formula; symmetry; case; theory; result; observed
hafnium zirconium titanium sulfide Hf2ZrTiS8; P2/m; -; GW (G0W0@PBE); calculated bandgap energy 1.19 eV; -
Ti4CN3; Pmmm; +3% biaxial strain in the (001) plane; DFT-PBEsol; "first-shell Ti bond distance (max.) 2.172 Å; out-of-plane strain ε_⊥ for the (001) orientation -1.724 %"; -
hafnium iron germanide HfFe6Ge6; P6/mmm; -; DFT-PBE; "unit cell dimension a 5.053 Å; unit cell dimension c 8.082 Å; crystallographic density D_x 8.822 g/cm3; mean nearest-neighbour distance 2.518 Å"; a = 5.025, c = 8.015 Å (diffraction)
CuGa2SiN4; P-6m2; -; DFT-PBEsol; "unit cell dimension a 3.190 Å; unit cell dimension c 9.340 Å; crystallographic density D_x 5.791 g/cm3; mean nearest-neighbour distance 1.890 Å"; -
tungsten niobium carbide WNbC2; P4/mmm; -; DFT-r2SCAN; "C13 163.9 GPa; C33 734.4 GPa; C44 167.2 GPa; Poisson's ratio (Voigt–Reuss–Hill average) 0.261; longitudinal sound velocity v_l (polycrystalline) 7.324 km s⁻¹; aggregate shear-wave velocity V_S 4.163 km s⁻¹"; -
molybdenum tin oxide MoSnO4; Cmmm; -; DFT-PBE; first-shell O bond distance (max.) 2.092 Å; -
Cr2Te3 (dichromium tritelluride); R-3; -; MACE-MPA-0 (machine-learned potential); V/N 25.8 Å^3/atom; Cr2Te3 (P-31c): volume = 24.27 Å³/atom (diffraction)
NbRe; Cmmm; -; DFT-PBEsol; V/N 15.9 Å^3/atom; -